Calculated properties

Formula; Space group; Case; Theory; Remark; Result; expt.
CaLaGaSn; Amm2, orthorhombic; -; HSE06; -; "density of states within about 0.2 eV of the Fermi level 0.369 states/eV per atom; mean Fermi velocity 4.007 10⁵ m/s; shear modulus (Hill average) 32.32 GPa; Young's modulus (Hill average) 79.80 GPa; Poisson's ratio (Hill average) 0.234; longitudinal speed of sound in a polycrystal 4.246 km/s"; -
C4H10Se; P1, triclinic; -; DD-r2SCANH; -; calculated band gap 6.4 eV; -
MnTiVTe4; Cm, monoclinic; -; PET-OMat-S (machine-learned potential); "not the ground state; without LO-TO splitting"; highest zone-center phonon frequency 230 cm⁻¹; -
orthorhombic SrCuO2; -; -; PBEsol; -; "density of states within about 0.2 eV of the Fermi level 0.731 states/eV per atom; spin polarisation near the Fermi level -0.86 %; largest spin moment on one atom 0.086 μB"; -
GeSn6C; R3m, rhombohedral; at 2 GPa; r2SCAN; -; "lattice constant a 4.292 Å; lattice constant c 42.87 Å; density 5.805 g/cm³; mean distance to the nearest neighbour 2.555 Å; shortest distance from C to its first shell of neighbours 2.159 Å; longest distance from C to its first shell of neighbours 2.159 Å"; -
c-TiS2; -; -; r2SCAN; -; "lattice constant a 9.809 Å; density 3.152 g/cm³; mean distance to the nearest neighbour 2.428 Å; shortest distance from Ti to its first shell of neighbours 2.428 Å; longest distance from Ti to its first shell of neighbours 2.428 Å"; TiS2 (hexagonal, P-3m1): density 3.22 g/cm³
HfMo5; Cmmm, orthorhombic; -; PET-OMat-S (machine-learned potential); -; bulk modulus 216 GPa; -
TiIrSi; Pnma; at 15 GPa; r2SCAN; -; calculated band gap 0.0 eV; -
IrCu2Al4; Cmmm, orthorhombic; at 1.5 GPa; PET-OMAD-S (machine-learned potential); -; volume 14 Å³ per atom; -
1T-PtSe2; P-3m1; -; TM; doubtful: it relaxed to a cell whose proportions differ from the given one's by over 8%; volume 21 Å³ per atom; volume 20.18 Å³/atom (diffraction)
Co2Pt4Ni3; C2/m; -; PBEsol; -; "lattice constant a 13.53 Å; lattice constant b 2.654 Å; lattice constant c 7.067 Å; density 15.59 g/cm³; mean distance to the nearest neighbour 2.509 Å; β of the conventional cell 115.6 °"; -
HfTaSe3Te; Pm, monoclinic; -; optB88-vdW; -; density of states within about 0.4 eV of the Fermi level 0.457 states/eV per atom; -
Cu2HgSnSe2Te2; P1, triclinic; P1 order with 67% unlike pairs; LDA; doubtful: it includes the strain energy of another functional's geometry; energy relative to the C2 order 2.479 meV/atom; -
Cs3Tl2GaO6; C2/m; +1.5% biaxial strain in the (010) plane; HSE06; -; volume 17 Å³ per atom; -
TiSi2O6; C2; +3.6% uniaxial strain along [010]; LDA; -; volume 14 Å³ per atom; -
W4Ni3; P6/mmm, hexagonal; -; HSE06; -; calculated band gap 0.0 eV; -
Mg6Te5Se; C2/m, monoclinic; -1.2% uniaxial strain along [010]; PBEsol; -; volume 25 Å³ per atom; -
CaLaAuGa; P-43m, cubic; -; r2SCAN; -; density of states within about 0.4 eV of the Fermi level 0.657 states/eV per atom; -
Hf3Ti3CoSeS; P-6; +0.8% biaxial strain in the (0001) plane; PBEsol; -; volume 16 Å³ per atom; -
Ba3ZrTi2O9; Pmm2, orthorhombic; +3% biaxial strain in the (010) plane, other dimensions held; r2SCAN; doubtful; hole mass (harmonic mean over directions) 1.448 m_e; -
Pb4HgSe2Te3; I4mm, tetragonal; -; LDA; -; density of states within about 0.2 eV of the Fermi level 0.427 states/eV per atom; -
In3Al4AsP6; R3m; -; PET-OMAD-S (machine-learned potential); -; lowest optical phonon at the zone centre (negative if imaginary) 31.41 cm⁻¹; -
CrPt4AuP; P4/mmm, tetragonal; -; PBEsol; -; net magnetic moment 0.5 μB per atom; -
ordered Sn0.5Ge0.5O2; Cmmm, orthorhombic; +1.2% biaxial strain in the (100) plane; CHGNet 0.3.0+D3(BJ) (machine-learned potential); -; volume 11 Å³ per atom; -